Simulation summary

According to r2SCAN, HfPd3 (space group Pm-3m) has a formation enthalpy of -0.86 eV per atom. When HfPd3 (P63/mmc) is measured, the formation enthalpy is -354 kJ/mol (powder, direct synthesis calorimetry).

According to r²SCAN+rVV10, HgSnF6 (space group R-3) has a formation enthalpy of -2.33 eV per atom.

At the r2SCAN level, the H interstitial in ScCo2Si2 (space group I4/mmm) shows a H binding energy (one added atom) of -0.41 eV, a ΔV_rel(H_i) of 1.8 Å^3 and a total magnetic moment of the cell with one extra H atom relative to the pristine cell of 0.00 μB.

According to r²SCAN+rVV10, LiBiO2 (space group R-3m) has a V/N of 13.1 Å3/atom. Experiment gives LiBiO2 (Ibam) a volume of 14.51 Å³/atom (diffraction).

At the r2SCAN level, YCuSn (space group P6_3mc) shows a net magnetic moment μ of 0.00 μB per atom.

According to PBEsol, Ge: germanium with 2 C and 1 P added, and 4 Ge removed, in charge state +1, structure 8bb10d has an energy relative to the initial configuration of 0.04 eV.

At the RPBE level, the (210) surface of Co2FeSi (space group Fm-3m) shows a RPBE adsorption energy of H of -0.73 eV.

According to PBE, ThBi2 (space group P4/nmm) has a net magnetic moment μ of 0.00 μB per atom.

At the r²SCAN+rVV10 level, Hg2TiO4 (space group Fddd) shows a formation enthalpy of -1.63 eV per atom.

According to r2SCAN, Al2O3: α-Al2O3 with 1 C and 1 H added, and 1 Al and 2 O removed, in charge state +2, structure d49d94 has an energy relative to the initial configuration of -1.72 eV.

According to r2SCAN, HP1-SiS2 (space group P2_1/c) has a formation enthalpy of -0.76 eV per atom. In experiments on SiS2 (Ibam), the formation enthalpy is -250.6 kJ/mol, or -0.8658 eV/atom (298 K).

At the r2SCAN level, Er2MgNi2 (space group P4/mbm) shows a formation enthalpy of -0.37 eV per atom.

At the RPBE level, the (001) LaRuSi surface (space group P4/nmm) shows a RPBE adsorption energy of N of -0.96 eV, a RPBE adsorption energy of O of -1.60 eV and a RPBE adsorption energy difference E_ads(N) − E_ads(O) of 0.64 eV.

At the r2SCAN level, PdGa5 (space group I4/mcm) shows a formation enthalpy of -0.22 eV per atom.

At the r2SCAN level, Ni4Al3Si (space group R3) shows a formation enthalpy of -0.63 eV per atom.

At the r²SCAN+rVV10 level, NbOCl2 (space group C2/m) shows a formation enthalpy of -2.12 eV per atom. Experiment gives NbOCl2 (C2) a formation enthalpy of -185.1 kcal/mol (298 K).